Computed values

1. cubic barium fluoride (space group #225): GW (G0W0 from LDA) calculated electronic band gap 9.8 eV; vs experiment: band gap = 10.59 eV (fluorite, low temperature)
2. CoNiSi4 (space group C2/m), +3% uniaxial strain along [001]: DFT-PBEsol calculated electronic band gap 0.0 eV
3. Ti2Ni (space group Fd-3m): DFT-r2SCAN calculated electronic band gap 0.0 eV
4. W₂MoO₉ (space group #65), (001)-plane biaxial strain: +2.25%, cell clamped out of plane: HSE06@PBE calculated electronic band gap 1.8 eV
5. NaLiSO (space group #156), pressure: 5 GPa: PBEsol+D3(BJ) calculated electronic band gap 0.0 eV
6. rhombohedral BFO: r2SCANh calculated electronic band gap 2.9 eV
7. NaICl₂ (space group #166): HSEsol calculated electronic band gap 3.2 eV
8. Ge₂HfN₄ (space group #6): DFT-PBE calculated electronic band gap 1.5 eV
9. MoAg (space group #11): DFT-PBEsol calculated electronic band gap 0.0 eV
10. beta-quartz germanium oxide (space group #180): HSE03 calculated electronic band gap 5.0 eV; vs experiment: GeO2 (rutile, P42/mnm): band gap = 4.68 eV
11. CdZnSSe (space group #160): DFT-HSE06 calculated electronic band gap 2.4 eV; vs experiment: Cd0.5Zn0.5S0.5Se0.5 (wurtzite, P63mc): band gap = 2.45 eV (film, 300 K, optical transmission)
12. Zr5CN4 (space group C2/m), +1% biaxial strain in the (001) plane: DFT-PBEsol calculated electronic band gap 0.0 eV
13. HfRuTi₂O₈ (space group #3): DFT-PBEsol calculated electronic band gap 0.0 eV
14. WTiO₄ (space group #44), (001)-plane biaxial strain: +3.6%, cell clamped out of plane: DFT-PBEsol calculated electronic band gap 0.0 eV
15. SiGe (space group I-4m2), on the lattice of SiSn: DFT (LDA) calculated electronic band gap 0.0 eV; vs experiment: Si0.5Ge0.5 (alloy, amorphous): optical gap = 1.45 eV (film, hydrogenated a-Si,Ge:H, about 50 at.% Ge, glow discharge, Tauc plot)
16. hexagonal Laves phase TaFe₂: DFT-r2SCAN calculated electronic band gap 0.0 eV; vs experiment: band gap = 0 eV (metallic, no gap)